Simulation summary

DFT (PBEsol) gives Mg2ZnS3 (P-3m1) an atomic volume of 16.9 Å³/atom.
DFT (PBEsol) gives HfZr2TiO8 (C222) ((001) plane strained biaxially by -2%) an atomic volume of 13.2 Å³/atom.
EAM (force field) predicts that AuNi3 (Pmmm) has an atomic volume of 12.5 Å³/atom.
PBE+U+D3(BJ) gives AgCu3OS (R3m) an atomic volume of 16.5 Å³/atom.
DFT (PBEsol) predicts that TiAl3O6 (R3) has an atomic volume of 9.1 Å³/atom.
PET-OMat-S (machine-learned potential) predicts that Cu2MnSn (Ama2) (under uniaxial strain of +1% in the [100] direction) (remark: not the ground state) has an atomic volume of 14.9 Å³/atom. In experiments on unstrained Cu2MnSn (Fm-3m), the volume is 14.72 Å³/atom (diffraction).
SevenNet-l3i5 (machine-learned potential) predicts that Cs2CrCl4 (I4/mmm) ((001) plane strained biaxially by +1%) has an atomic volume of 33.0 Å³/atom.
PET-OMAD-S (machine-learned potential) gives Al3P3N8 (P-6) (at 15 GPa) an atomic volume of 10.1 Å³/atom.
PBE+D3(BJ) gives WHfS3Te (P3m1) (at p = 1.5 GPa) an atomic volume of 20.2 Å³/atom.
DFT-LDA predicts that PbCdSSe (P-6m2) (at p = 6 GPa) has an atomic volume of 26.4 Å³/atom.
DFT (PBEsol) predicts that Al3Ga3N4As2 (P3m1) ((0001) plane strained biaxially by +1.6%) has an atomic volume of 14.5 Å³/atom.
r2SCAN meta-GGA predicts that Pb2SbBr (P3m1) has an atomic volume of 38.5 Å³/atom.
PBE+D3(BJ) gives W2S3Se (P3m1) an atomic volume of 18.0 Å³/atom.
SCAN gives B2 CsI (at p = 4 GPa) an atomic volume of 40.1 Å³/atom. Experimentally, CsI (Pm-3m) at ambient pressure has a volume of 47.62 Å³/atom (diffraction).
DFT (PBE) predicts that Ta3Ga2 (P4/mbm) (+2% biaxial strain in the (110) plane) has an atomic volume of 17.2 Å³/atom.
DFT-LDA gives LaYGa2O6 (P4/mmm) (at 6 GPa) an atomic volume of 10.7 Å³/atom.
PW91 predicts that chalcopyrite MgSiAs2 has an atomic volume of 24.1 Å³/atom.
DFT (PBEsol) predicts that SnS (P63/mmc) has an atomic volume of 23.7 Å³/atom. When SnS (Pnma) is measured, the volume is 24.19 Å³/atom (diffraction).
MACE-MPA-0 (machine-learned potential) gives AgIn3 (I4/mmm) (-2% biaxial strain in the (001) plane) an atomic volume of 24.1 Å³/atom.
rVV10 predicts that α-SnSe (Pnma) has an atomic volume of 28.8 Å³/atom. In the lab, SnSe (Fm-3m) shows a volume of 27.27 Å³/atom (diffraction).
DFT (PBEsol) gives LiNO3 (R-3c) (under uniaxial strain of +0.5% in the [11-20] direction) an atomic volume of 9.5 Å³/atom.
PET-MAD-S 1.6 (machine-learned potential) predicts that OsO3 (Pm-3m) has an atomic volume of 13.0 Å³/atom.
SevenNet-l3i5 (machine-learned potential) predicts that La5Si3 (P63/mcm) has an atomic volume of 29.7 Å³/atom. As measured, La5Si3 (I4/mcm) has a volume of 28.05 Å³/atom (diffraction).
DFT (PBEsol) predicts that CaCu5-type ThNi5 ((0001) plane strained biaxially by +1.5%) has an atomic volume of 13.7 Å³/atom. In experiments on unstrained ThNi5 (P6/mmm), the volume is 14.02 Å³/atom (diffraction).